[DFT (r2SCAN)] thallium neptunium oxide (Tl₄NpO₅) in I4/m, tetragonal: electron density-of-states effective mass = 8.8 m0, N_c at 300 K = 6.5e+20 cm^-3, energy of the next same-spin conduction band above the lowest conduction band = 0.00 eV, m_h* = 1.0 m0, m_h* (DOS) = 1.9 m0, N_v at 300 K = 6.5e+19 cm^-3
[r2SCAN+U] potassium cerium chloride (K₃CeCl₆) in R3̄, rhombohedral: electron density-of-states effective mass = 25 m0, N_c at 300 K = 3.1e+21 cm^-3, energy of the next same-spin conduction band above the lowest conduction band = 0.01 eV, separation between the spin-up and spin-down conduction band minima = 0.85 eV, m_h* (DOS) = 23 m0, N_v at 300 K = 2.7e+21 cm^-3
[r2SCAN+rVV10] (H3O)2H2P2O6 in Pccn: electron density-of-states effective mass = 1.3 m0, N_c at 300 K = 3.7e+19 cm^-3, energy separation to the next conduction band = 0.13 eV, m_h* = 3.4 m0, m_h* (DOS) = 7.4 m0, N_v at 300 K = 5e+20 cm^-3
[r2SCAN+rVV10] rubidium gold hydride (RbAuH) in Cmmm, orthorhombic: electron density-of-states effective mass = 0.43 m0, N_c at 300 K = 7.2e+18 cm^-3, energy separation to the next conduction band = 2.02 eV, m_h* = 0.57 m0, m_h* (DOS) = 1.5 m0, N_v at 300 K = 4.5e+19 cm^-3
[r2SCAN+rVV10] KSiSe₃ in P1̄, triclinic: electron density-of-states effective mass = 2.0 m0, N_c at 300 K = 7e+19 cm^-3, energy separation to the next conduction band = 0.70 eV, m_h* = 1.2 m0, m_h* (DOS) = 2.1 m0, N_v at 300 K = 7.8e+19 cm^-3
[DFT (r2SCAN)] BiMoO4F in C2/m: electron density-of-states effective mass = 3.3 m0, N_c at 300 K = 1.5e+20 cm^-3, energy separation to the next conduction band = 0.32 eV, m_h* = 1.5 m0, m_h* (DOS) = 2.3 m0, N_v at 300 K = 8.8e+19 cm^-3
[DFT (r2SCAN)] potassium gold germanide (K₃AuGe₄) in Pmmn, orthorhombic: electron density-of-states effective mass = 1.0 m0, N_c at 300 K = 2.7e+19 cm^-3, energy separation to the next conduction band = 0.00 eV, m_h* = 0.53 m0, m_h* (DOS) = 2.3 m0, N_v at 300 K = 9e+19 cm^-3
[r2SCAN+rVV10] Rb2Tl3InBr6 in C2/m: electron density-of-states effective mass = 0.92 m0, N_c at 300 K = 2.2e+19 cm^-3, energy separation to the next conduction band = 0.44 eV, m_h* = 0.67 m0, m_h* (DOS) = 1.6 m0, N_v at 300 K = 5.1e+19 cm^-3
[r2SCAN+rVV10] RhBa₄AsI₂ in P2/m, monoclinic: electron density-of-states effective mass = 1.3 m0, N_c at 300 K = 3.9e+19 cm^-3, energy separation to the next conduction band = 0.58 eV, m_h* = 2.8 m0, m_h* (DOS) = 3.4 m0, N_v at 300 K = 1.6e+20 cm^-3
[r2SCAN+rVV10] lanthanum indium telluride (LaInTe₂) in Amm2, orthorhombic: electron density-of-states effective mass = 0.68 m0, N_c at 300 K = 1.4e+19 cm^-3, energy separation to the next conduction band = 0.59 eV, m_h* = 0.31 m0, m_h* (DOS) = 0.69 m0, N_v at 300 K = 1.4e+19 cm^-3
[r2SCAN+U] URb₃I₂Cl₆ in C2/m, monoclinic: electron density-of-states effective mass = 11 m0, N_c at 300 K = 9.7e+20 cm^-3, energy of the next same-spin conduction band above the lowest conduction band = 0.00 eV, separation between the spin-up and spin-down conduction band minima = 0.50 eV, m_h* = 5.3 m0, m_h* (DOS) = 5.3 m0
[r2SCAN+rVV10] C₁₆H₁₇BrN₂O₄ in P1̄, triclinic: electron density-of-states effective mass = 8.1 m0, N_c at 300 K = 5.7e+20 cm^-3, energy separation to the next conduction band = 0.00 eV, m_h* = 7.6 m0, m_h* (DOS) = 7.6 m0, N_v at 300 K = 5.3e+20 cm^-3
[r2SCAN+U] KFePaO5 in C2/c: electron density-of-states effective mass = 1.1 m0, N_c at 300 K = 2.8e+19 cm^-3, energy of the next same-spin conduction band above the lowest conduction band = 0.38 eV, m_h* = 4.0 m0, m_h* (DOS) = 4.4 m0, N_v at 300 K = 2.3e+20 cm^-3
[r2SCAN+rVV10] C₇H₄OCl₂ in P2₁, monoclinic: electron density-of-states effective mass = 3.7 m0, N_c at 300 K = 1.8e+20 cm^-3, energy separation to the next conduction band = 0.00 eV, m_h* = 3.2 m0, m_h* (DOS) = 4.4 m0, N_v at 300 K = 2.3e+20 cm^-3
[r2SCAN+rVV10] CuSrSbSe₃ in P2₁/m, monoclinic: electron density-of-states effective mass = 0.69 m0, N_c at 300 K = 1.4e+19 cm^-3, energy separation to the next conduction band = 0.43 eV, m_h* = 1.3 m0, m_h* (DOS) = 4.5 m0, N_v at 300 K = 2.4e+20 cm^-3
[r2SCAN+U] ytterbium cobalt oxide (YbCo₄O₈) in C2/m, monoclinic: electron density-of-states effective mass = 14 m0, N_c at 300 K = 1.4e+21 cm^-3, energy of the next same-spin conduction band above the lowest conduction band = 0.02 eV, separation between the spin-up and spin-down conduction band minima = 1.08 eV, m_h* = 2.9 m0, m_h* (DOS) = 2.7 m0
[DFT (r2SCAN)] kukharenkoite-(La) (Ba₂LaC₃O₉F): electron density-of-states effective mass = 36 m0, N_c at 300 K = 5.5e+21 cm^-3, energy separation to the next conduction band = 0.00 eV, m_h* = 2.9 m0, m_h* (DOS) = 3.4 m0, N_v at 300 K = 1.5e+20 cm^-3
[DFT (r2SCAN)] InO₂H in P2₁3, cubic: electron density-of-states effective mass = 0.24 m0, N_c at 300 K = 2.9e+18 cm^-3, energy separation to the next conduction band = 4.96 eV, m_h* = 2.5 m0, m_h* (DOS) = 14 m0, N_v at 300 K = 1.4e+21 cm^-3
[DFT (r2SCAN)] Lu2O2(CO3) in Fmm2: electron density-of-states effective mass = 1.9 m0, N_c at 300 K = 6.3e+19 cm^-3, energy separation to the next conduction band = 0.79 eV, m_h* = 1.7 m0, m_h* (DOS) = 7.2 m0, N_v at 300 K = 4.9e+20 cm^-3
[DFT (r2SCAN)] defect chalcopyrite CdGa2S4 in I-4: electron density-of-states effective mass = 0.24 m0, N_c at 300 K = 3e+18 cm^-3, energy separation to the next conduction band = 1.16 eV, m_h* = 1.3 m0, m_h* (DOS) = 5.0 m0, N_v at 300 K = 2.8e+20 cm^-3; vs expt.: hole mass 0.59 m_e (single crystal, 10 K, analysis of measured exciton spectra)
[r2SCAN+rVV10] Br₅AsF₆ in C2/c, monoclinic: electron density-of-states effective mass = 7.8 m0, N_c at 300 K = 5.5e+20 cm^-3, energy separation to the next conduction band = 0.00 eV, m_h* = 2.5 m0, m_h* (DOS) = 2.6 m0, N_v at 300 K = 1e+20 cm^-3
[r2SCAN+rVV10] barium tin telluride (Ba₂SnTe₃) in C2/c, monoclinic: electron density-of-states effective mass = 1.5 m0, N_c at 300 K = 4.8e+19 cm^-3, energy separation to the next conduction band = 0.08 eV, m_h* = 1.7 m0, m_h* (DOS) = 4.0 m0, N_v at 300 K = 2e+20 cm^-3
[r2SCAN+U] KBa2UO5 in Immm: electron density-of-states effective mass = 4.2 m0, N_c at 300 K = 2.2e+20 cm^-3, energy of the next same-spin conduction band above the lowest conduction band = 0.03 eV, m_h* (DOS) = 30 m0, N_v at 300 K = 4e+21 cm^-3, energy separation to the next valence band of the same spin = 1.08 eV
[r2SCAN+rVV10] C₆H₆N₄O₄ in Cc, monoclinic: electron density-of-states effective mass = 5.8 m0, N_c at 300 K = 3.5e+20 cm^-3, energy separation to the next conduction band = 0.00 eV, m_h* = 6.7 m0, m_h* (DOS) = 12 m0, N_v at 300 K = 9.8e+20 cm^-3